First-principles data

CsLaIn₂I₆ [R3] (under biaxial strain of +0.8% in the (0001) plane) was studied in HSE06 hybrid DFT, where its computed lowest direct bandgap equals 3.176 eV. Ga₂AlBP₄ [R3m] was studied in r2SCAN0+SOC, where its computed lowest direct bandgap equals 2.508 eV. In₂Ga₂AlP₅ [I4̄m2] was studied in PET-OMAD-S (machine-learned potential), where its formation energy from the elements equals -0.34 eV atom⁻¹. CaLiYIn [F4̄3m] was studied in HSE12s+SOC (remark: without LO-TO splitting), where its highest optical phonon frequency at Γ equals 266 cm^-1. Within HSE06 hybrid DFT, ScMoSnN [P6̄m2] is found to have a N(E) within ~0.2 eV of EF of 0.307 states/eV per atom. Rb₄PbP₂ [R3̄m] was studied in BEEF-vdW, where its cell volume per atom equals 46.3 Å³ per atom. Within rVV10, SnPdTe₃S [Cm] is found to have a N(E) within ~0.2 eV of EF of 0.510 states/eV per atom. Within DFT (PBEsol), CdMg₂S₂Se [R3m] (at 4 GPa) (remark: without LO-TO splitting) is found to have a highest optical phonon frequency at Γ of 365 cm^-1. Within r2SCAN meta-GGA, LaAg₂Al₃ [P6/mmm] (cell parameters taken from LaPd₂Al₃) is found to have a computed electronic band gap of 0.00 eV. Within HSE06 hybrid DFT, MgZn4S5 [R3m] (on the lattice of MgCd4S5) is found to have a computed lowest direct bandgap of 2.487 eV. Within r2SCAN meta-GGA, Pt4Si3Ge [Pm] (-3% uniaxial strain along [001], other dimensions held) is found to have a ⟨dNN⟩ of 2.417 Å, a minimum distance from Pt to its nearest neighbors of 2.400 Å and a distance from Pt to its farthest first-shell neighbor of 3.003 Å. wurtzite InN (+1.5% shear, axes [11̄00] and [0001]) was studied in HSE06 hybrid DFT, where its computed electronic band gap equals 0.72 eV. In the lab, unstrained InN (P63mc) shows a band gap of 0.7 eV (photoluminescence). PtTa₂S₃Se₃ [P3m1] was studied in DFT-LDA, where its N(E) within ~0.2 eV of EF equals 0.453 states/eV per atom. Cs₂PbBrI₃ [Immm] was studied in DFT-LDA, where its effective mass of electrons equals 0.21 m_e. Zn₄LaCd [P4/mmm] was studied in PET-OMAD-S (machine-learned potential), where its formation energy from the elements equals -0.13 eV atom⁻¹. MgCuAl [Imma] was studied in DFT (PBEsol), where its bulk modulus B0 equals 89 GPa.